formula	space group	system	expt.	theory	remark	theoretical band gap [eV]
MgAlSe2I	P2/m	-	-	PBE0@PBE	doubtful: the k-points may have missed a band edge, or a crossing of bands	2.61
orthorhombic BaH₂	-	-1.2% strain applied along the [100] axis	-	HSE06@PBE	-	3.56
Ni3GeSi2	Pm	-1% uniaxial strain along [001]	-	LDA	-	0.00
Al2PAs	R3m	-	-	HSE03	-	1.88
Ru₃Ir	Imm2, No. 44	+1.6% biaxial strain in (100), no Poisson relaxation	-	PBE	-	0.00
Ti₃CuAl₂	P2/m, No. 10	-	-	WC	-	0.00
K2AgLuCl6	Fm-3m	-	-	HSE06+D3(BJ)-ATM	-	4.95
InGaAl₂Sb₄	Amm2, No. 38	-	-	HSE06@PBE	-	0.78
cubic SrTiO₃	-	-	band gap 3.25 eV (perovskite, ellipsometry)	TASK	-	2.61
hexagonal Li3P	P63/mmc	+3% biaxial strain in the (0001) plane	-	PBE	-	0.85
CdSiO₃	Imm2, No. 44	-	CdSiO3 (P21/c): band gap 5.1 eV (powder, 10 K, synchrotron UV-VUV luminescence excitation edge)	r2SCAN	-	2.27
Ge2Si	P3m1	+1.5% biaxial strain in the (0001) plane	-	rev-vdW-DF2	doubtful: the gap is so narrow that the bands may be crossed or inverted	0.14